Computed values

Formula; Space group; Case; Theory; Computed band gap [eV]; experiment
SrAu2Al; R-3m; on the lattice of SrPt2Al; HSE12s; 0.00; -
YO2; C2/m; lattice fixed to that of LuO2; optB86b-vdW; 3.93; -
HfTi2SiO8; Imm2; -; DFT-PBEsol; 1.66; -
Hg3Zn3S5Se; P3m1; -; hybrid DFT (HSE06); 1.33; -
Ru4CoNi5; P2/m; -; rVV10; 0.00; -
Hf2TaC2; R-3m; on the lattice of Hf2ZrC2; HSEsol; 0.00; -
Ti4MoNi; P4/mmm; -; DFT (r2SCAN); 0.00; -
La3YS6; P3m1; (11-20) biaxial strain, ε = -0.5%; DFT (r2SCAN); 2.50; -
CdSiN2; I-42d; at 6 GPa; M06-HF; 9.69; -
SnSi3; P3m1; (0001) biaxial strain, ε = +1.5%; B1WC; 0.66; -
ZnNi2In; Pmm2; lattice fixed to that of ZnPt2In; hybrid DFT (HSE06); 0.00; -
SrSb2SnO6; R3; +4.5% uniaxial deformation along [0001]; DFT-PBEsol; 3.04; -
chalcopyrite LiGaSe2; -; -; DFT (LDA); 2.13; band gap 3.3 eV (powder, diffuse reflectance)
RuPt; P4/mmm; -; hybrid DFT (HSE06); 0.00; -
Ag2GaBSSe3; P1; -; hybrid DFT (HSE06); 2.17; -
Hf2Se4BrCl3; P1; -; rVV10; 1.22; -
In3GaTeS3; Pm; (001) biaxial strain, ε = +1.5%; hybrid DFT (HSE06); 1.90; -
Hf2MoAg; Fm-3m; -; sX-LDA; 0.00; -
HfSiO4; P4/nbm; -; HISS+SOC; 6.66; HfSiO4 (amorphous): band gap 6.0 eV
V2S3Te; P3m1; lattice fixed to that of Ge2S3Te; DFT (LDA); 0.00; -
ZrHfNiSi3; Amm2; lattice fixed to that of ZrTiNiSi3; DFT-PBEsol; 0.00; -
Na2Ga2OSe3; C2; -0.5% uniaxial strain along [010]; hybrid DFT (HSE06); 2.75; -
SrPbSSe; R3m; lattice fixed to that of BaPbSSe; WC; 1.49; -
HfSnGe2O8; P2/m; -; DD-r2SCANH; 4.31; -